DFT results

| Compound | Space group | System | Method | Remark | Calculated lowest direct bandgap [eV] | expt. |
|---|---|---|---|---|---|---|
| trigonal gallium aluminum arsenide (Ga2AlAs3) | P3m1, No. 156 | +0.8% biaxial strain in the (0001) plane | GW (G₀W₀@PBE) | - | 1.035 | - |
| hexagonal ordered In0.5Ga0.5S | P6_3mc, No. 186 | on the lattice of InGaSe2 | HSE06@PBE | - | 1.168 | - |
| orthorhombic ordered Sn0.5Ge0.5O2 | Cmmm, No. 65 | +1.5% uniaxial strain along [010], other dimensions held | DFT-r2SCAN | - | 1.605 | - |
| monoclinic In2SiGeO7 | Cm, No. 8 | - | HSEsol | - | 4.215 | - |
| cubic NaLaHfPbO6 | F-43m, No. 216 | - | LAK | - | 3.554 | - |
| monoclinic Pb4S2SeTe | Pm, No. 6 | - | PBE0@PBE | - | 1.278 | - |
| cubic tin zirconium nitride (SnZr5N8) | F-43m, No. 216 | - | HSE06@PBE | - | 2.048 | - |
| monoclinic SnGe2SiO8 | C2, No. 5 | +3% biaxial strain in the (100) plane | HSE06@PBE | - | 4.752 | - |
| monoclinic Pb2SiSe4 | P2_1/c, No. 14 | +0.75% biaxial strain in the (001) plane | HSE06@PBE | - | 2.110 | - |
| monoclinic Zn4TeSeS2 | Cm, No. 8 | - | DFT-HSE06 | - | 1.962 | - |
| orthorhombic BN | Fmm2, No. 42 | - | DFT-HSE06 | - | 5.900 | BN (hexagonal (layered), P63/mmc): smallest direct gap = 6.42 eV (film, 300 K, photocurrent excitation spectroscopy) |
| monoclinic ordered Ge0.625Si0.375 | Cm, No. 8 | -3% uniaxial strain along [010], other dimensions held | AM05 | doubtful: the gap is so narrow that the bands may be crossed or inverted | 0.063 | - |
| Pb2HfTiO6 | Fm-3m | +2% biaxial strain in the (001) plane | r2SCANh | - | 3.574 | - |
| orthorhombic ordered W0.75Mo0.25Se2 | Imm2, No. 44 | - | GFN1-xTB (tight binding) | - | 1.511 | - |
| K2NiF4-type Sr2ZrO4 | - | +2.4% biaxial strain in the (001) plane | DFT-PBE | - | 3.191 | - |
| tetragonal lead indium tantalum oxide (Pb2InTaO6) | P4/mmm, No. 123 | - | HSE06@PBE | - | 3.627 | - |
| hexagonal ordered Si0.5Ge0.5 | P-6m2, No. 187 | +1.6% biaxial strain in the (0001) plane | PBE0 | - | 1.535 | - |
| rhombohedral ordered In0.5Al0.5N | R-3m, No. 166 | on the lattice of ScAlN2 | GW (G₀W₀@PBE) | - | 3.582 | In0.5Al0.5N (alloy, wurtzite, P63mc): optical gap = 2.56 eV (film, sputtered on sapphire, degenerate n-type 10^20-10^21 cm-3, Burstein-Moss shifted) |
| BaPbF6 | R-3m | - | DFT-PBEsol | - | 2.969 | - |
| hawleyite (CdS) | - | -1.5% biaxial strain in the (110) plane, other dimensions held | B3PW91 | - | 2.385 | unstrained CdS (cubic, F-43m): band gap = 2.5 eV (direct) |
| LuPbAsI2 | P-6m2 | - | optB88-vdW | - | 0.926 | - |
| tetragonal ordered Hf0.5Zr0.5O2 | P-4m2, No. 115 | +2% uniaxial strain along [001] | HSE06@PBE | - | 6.390 | - |
| tungsten telluride (WTe2) | - | freestanding sheet | PBE0@PBE | - | 2.100 | - |
| CuAu-ordered Ga0.5In0.5Sb | - | at 4 GPa | r2SCAN+D4 | - | 0.286 | Ga0.5In0.5Sb (alloy, F-43m) at ambient pressure: band gap = 0.43 eV |
| 15R-ZnS | - | at 6 GPa | DFT-HSE06 | - | 3.818 | ZnS (sphalerite, F-43m): band gap = 3.8 eV (p-type) |
| GaAl3PAs3 | Cm | +0.8% uniaxial strain along [010] | PBE0@PBE | - | 2.767 | - |
| tetragonal CsPbBr2Cl | P4/mmm, No. 123 | +2% biaxial strain in the (110) plane, other dimensions held | GW (G₀W₀@PBE) | - | 2.530 | unstrained CsPbBr2Cl (alloy, Pnma): band gap = 2.59 eV |
| cubic Cu3SbS4 | I-43m, No. 217 | - | DFT-HSE06 | - | 1.703 | Cu3SbS4 (famatinite, I-42m): band gap = 0.74 eV (298 K) |
| orthorhombic hafnium oxide (HfO2) | Pca2_1, No. 29 | - | r2SCANh | - | 6.001 | HfO2 (phase not stated): smallest direct gap = 5.9 eV |
| rhombohedral ZnTiCO | R3m, No. 160 | - | DFT-r2SCAN | - | 1.403 | - |
| ilmenite-type ZnSnO3 | - | - | PBE0@PBE | - | 4.258 | band gap = 3.7 eV (powder, optical absorption) |
| YSi2NbO8 | I-4m2 | on the lattice of ScSi2NbO8 | DFT-r2SCAN | - | 3.427 | - |